DFT results

With PET-MAD-S 1.6 (machine-learned potential), we obtain for HfPtSi (F-43m) (remark: without LO-TO splitting) a highest optical phonon frequency at Γ of 280 cm-1. Calculations on cubic As1 Ga4 (P-43m, cubic) with LDA (remark: without LO-TO splitting) yield a highest optical phonon frequency at Γ of 264 cm-1. With SevenNet-l3i5 (machine-learned potential), we obtain for WAsO5 (Pnma) (remark: without LO-TO splitting) a highest optical phonon frequency at Γ of 1011 cm-1. Calculations on orthorhombic C8 Na1 (Fddd, orthorhombic) with PET-OMAD-S (machine-learned potential) (remark: without LO-TO splitting) yield a highest optical phonon frequency at Γ of 1400 cm-1. With PBEsol, we obtain for rhombohedral Li9 N1 P2 (R-3m, rhombohedral) (remark: without LO-TO splitting) a highest optical phonon frequency at Γ of 665 cm-1. With PBE, we obtain for hexagonal C2 Mg1 Sc2 (P-6m2, hexagonal) (-1% biaxial strain in the (0001) plane) (remark: without LO-TO splitting) a highest optical phonon frequency at Γ of 600 cm-1. Calculations on trigonal selenium (Se) (P3_121, trigonal) (+3% biaxial strain in the (0001) plane) with PBE+D3(BJ) (remark: without LO-TO splitting) yield a highest optical phonon frequency at Γ of 209 cm-1. In the lab, unstrained Se (chain-structured selenium, P3121) shows a highest zone-centre phonon of 236 cm⁻¹ (powder, Raman spectroscopy). Calculations on orthorhombic Bi1 K1 O6 Sn2 (Pmm2, orthorhombic) with MACE-MPA-0 (machine-learned potential) (remark: without LO-TO splitting) yield a highest optical phonon frequency at Γ of 701 cm-1. Calculations on B2 YZn (-2% biaxial strain in the (111) plane) with PBEsol (remark: without LO-TO splitting) yield a highest optical phonon frequency at Γ of 162 cm-1. Calculations on rhombohedral O1 Pb2 S1 (R-3m, rhombohedral) with MACE-MPA-0 (machine-learned potential) (remark: without LO-TO splitting) yield a highest optical phonon frequency at Γ of 265 cm-1. With PBEsol, we obtain for fluorite-type CoSi2 (Fm-3m) (-0.75% biaxial strain in the (110) plane) (remark: without LO-TO splitting) a highest optical phonon frequency at Γ of 355 cm-1. With SevenNet-l3i5+D3(BJ) (machine-learned potential), we obtain for MgI2 (R-3m) (-0.8% biaxial strain in the (0001) plane) (remark: without LO-TO splitting) a highest optical phonon frequency at Γ of 235 cm-1. Calculations on rhombohedral Al1 P2 Sb1 (R3m, rhombohedral) with PBEsol (remark: without LO-TO splitting) yield a highest optical phonon frequency at Γ of 477 cm-1. With rSCAN, we obtain for cubic BaSnO3 (Pm-3m) (remark: without LO-TO splitting) a highest optical phonon frequency at Γ of 617 cm-1. In the lab, it shows a highest zone-centre phonon of 723 cm⁻¹ (cubic perovskite, single crystal, LO3 mode, flux-grown, far-IR spectroscopy). Calculations on orthorhombic ordered Hf0.5Ti0.5N (Pmmn, orthorhombic) with PBE (remark: without LO-TO splitting) yield a highest optical phonon frequency at Γ of 557 cm-1. Calculations on α-cristobalite GeO2 (P41212) (+2.4% biaxial strain in the (001) plane) with PET-OMat-S (machine-learned potential) (remark: without LO-TO splitting) yield a highest optical phonon frequency at Γ of 893 cm-1. Experiment gives unstrained GeO2 (rutile-type, P42/mnm) a highest zone-centre phonon of 873 cm⁻¹ (300 K, micro-Raman spectroscopy). Calculations on wurtzite aluminum phosphide (+3% uniaxial strain along [11-20]) with PBEsol (remark: without LO-TO splitting) yield a highest optical phonon frequency at Γ of 426 cm-1. Calculations on cubic Nb1 Ru1 Sb1 (F-43m, cubic) (on the lattice of NbCoSb) with rVV10 (remark: without LO-TO splitting) yield a highest optical phonon frequency at Γ of 266 cm-1. Calculations on rhombohedral antimony (+2% uniaxial strain along [11-20]) with PBE (remark: without LO-TO splitting) yield a highest optical phonon frequency at Γ of 148 cm-1. In experiments on unstrained Sb (rhombohedral beta-phase (grey arsenic type), R-3m), the highest zone-centre phonon is 149.2 cm⁻¹ (Raman spectroscopy). Calculations on a freestanding sheet of copper tungsten sulfide (Cu2WS4) (+4% biaxial strain in its plane) with PBEsol (remark: without LO-TO splitting) yield a highest optical phonon frequency at Γ of 453 cm-1. Calculations on rhombohedral copper antimony ditelluride (CuSbTe2) (R-3m, rhombohedral) with PET-OMat-S (machine-learned potential) (remark: without LO-TO splitting) yield a highest optical phonon frequency at Γ of 145 cm-1. Calculations on tetragonal Cd1 P4 S1 Ti4 (I4/mmm, tetragonal) with PBEsol (remark: without LO-TO splitting) yield a highest optical phonon frequency at Γ of 390 cm-1. Calculations on trigonal Ni1 Rh2 (P-3m1, trigonal) with PBEsol (remark: without LO-TO splitting) yield a highest optical phonon frequency at Γ of 268 cm-1. Calculations on B1 niobium monocarbide (+2.4% biaxial strain in the (001) plane) with PET-MAD-S 1.6 (machine-learned potential) (remark: without LO-TO splitting) yield a highest optical phonon frequency at Γ of 477 cm-1. When unstrained NbC (Fm-3m) is measured, the zone-centre TO phonon is 17 THz (zone-centre optical mode, TO and LO not distinguished).